First-principles data

With PET-OMat-S (machine-learned potential), we obtain for Ga5N2As3 (space group C2) (-3% isotropic strain within the (100) plane) a volume of 17.3 Å³ per atom.
Calculations on HfPtS4 (space group P2/m) (-1.2% isotropic strain within the (100) plane) with optB88-vdW yield a volume of 20.5 Å³ per atom.
Measurements on NaCd4As3 (R-3m) find a volume of 24.12 Å³/atom (200 K, diffraction). Calculations on NaCd4As3 (space group R-3m) with PBEsol yield a volume of 23.9 Å³ per atom.
In experiments on ZrO2 (P42/nmc) at ambient pressure, the volume is 11.16 Å³/atom (diffraction). Calculations on t-zirconia (at p = 2.5 GPa) with r2SCAN yield a volume of 11.2 Å³ per atom.
Calculations on CdV2O6 (cadmium metavanadate) (space group C2/m) with CHGNet 0.3.0 (machine-learned potential) yield a volume of 14.5 Å³ per atom.
Calculations on ZrZn2Ga (space group P4/mmm) with MACE-MPA-0 (machine-learned potential) yield a volume of 16.8 Å³ per atom.
In experiments on unstrained CdS (F-43m), the volume is 24.81 Å³/atom (diffraction). With CHGNet 0.3.0 (machine-learned potential), we obtain for zinc-blende CdS (space group F-43m) (+2% biaxial strain in the (001) plane) a volume of 26.5 Å³ per atom.
In experiments on unstrained AuCu3 (Pm-3m), the volume is 13.08 Å³/atom (diffraction). With PBEsol, we obtain for L12 AuCu3 (space group Pm-3m) (+2% uniaxial strain parallel to [001]) a volume of 12.9 Å³ per atom.
In experiments on Ta2O5 (Pmmm), the volume is 12.73 Å³/atom (diffraction). With r2SCAN, we obtain for B-tantalum pentoxide (space group C2/c) a volume of 12.0 Å³ per atom.
With PET-OMat-S+D3(BJ) (machine-learned potential), we obtain for InAlSe3 (space group R-3c) (at p = 4 GPa) a volume of 21.3 Å³ per atom.
Calculations on ordered Sn0.0625Ge0.5625Si0.375 (space group P3m1) (+1% uniaxial strain parallel to [0001]) with GFN1-xTB (tight binding) yield a volume of 23.9 Å³ per atom.
Calculations on AlB3N4 (space group Imm2) (at p = 8 GPa) with PET-OMat-S+D3(BJ) (machine-learned potential) yield a volume of 8.9 Å³ per atom.
With PBE+D3(BJ), we obtain for WSeS (space group P-6m2) a volume of 18.6 Å³ per atom.
Calculations on CdZn2S2Se (space group P3m1) (-2.4% isotropic strain within the (0001) plane) with Stillinger-Weber (force field) yield a volume of 21.6 Å³ per atom.
Calculations on Ti3NbO8 (space group P2/m) with PBE yield a volume of 11.0 Å³ per atom.
Calculations on Sn2P (space group I41/amd) (+2.25% isotropic strain within the (001) plane) with PET-MAD-S 1.6 (machine-learned potential) yield a volume of 24.1 Å³ per atom.
Calculations on CsTi2CP (space group P4mm) with LDA yield a volume of 23.1 Å³ per atom.
With AM05, we obtain for VGeGa (space group Fdd2) a volume of 14.4 Å³ per atom.
With PBE, we obtain for Ga3Al3NSb5 (space group P3m1) a volume of 27.4 Å³ per atom.
Calculations on Co2VO5 (space group Cmc21) with PBE+U yield a volume of 11.6 Å³ per atom.
Calculations on ordered Si0.5Ge0.5 (space group R-3m) (-1% isotropic strain within the (0001) plane) with Tersoff (force field) yield a volume of 21.0 Å³ per atom.
With PET-OMAD-S (machine-learned potential), we obtain for Ti3MoN2 (space group Imm2) (-2% biaxial strain in the (001) plane) a volume of 11.8 Å³ per atom.
Calculations on LuScTaNbO8 (space group P2) (+4.5% isotropic strain within the (010) plane) with PBE yield a volume of 12.9 Å³ per atom.
When unstrained PtSi (Pnma) is measured, the volume is 14.95 Å³/atom (diffraction). With r2SCAN, we obtain for orthorhombic platinum silicide (space group Pnma) (-1.2% isotropic strain within the (001) plane) a volume of 14.9 Å³ per atom.
Calculations on Fe7CoPdNi5 (space group P4mm) (-0.5% isotropic strain within the (001) plane) with MACE-MPA-0 (machine-learned potential) yield a volume of 11.8 Å³ per atom.
With PBE, we obtain for SnGeSiN4 (space group Pm) (-1% isotropic strain within the (001) plane) a volume of 13.2 Å³ per atom.
Calculations on Sc2AlN3 (space group P-3m1) (-1.2% uniaxial strain along [0001]) with PBE yield a volume of 10.4 Å³ per atom.
Experimentally, unstrained NiFe (P4/mmm) has a volume of 11.49 Å³/atom (diffraction). Calculations on L10 NiFe (space group P4/mmm) (-1% biaxial strain in the (001) plane) with PBEsol yield a volume of 10.7 Å³ per atom.
With PBE+D3(BJ), we obtain for GaB2P3 (space group Cmc21) a volume of 14.3 Å³ per atom.
With PBEsol, we obtain for TaNbCrC3 (space group Imm2) a volume of 10.3 Å³ per atom.
With rVV10, we obtain for CaCdO2 (space group P4/mmm) a volume of 13.8 Å³ per atom.
With optB88-vdW, we obtain for In2GaAsSb2 (space group P3m1) (-1% uniaxial strain parallel to [1-100]) a volume of 32.4 Å³ per atom.